{"formula": "γ-brass Ir2Zn11", "xc": "rev-vdW-DF2", "volume per atom [Å³ per atom]": 14.5, "experiment": "volume 14.53 Å³/atom (diffraction)"}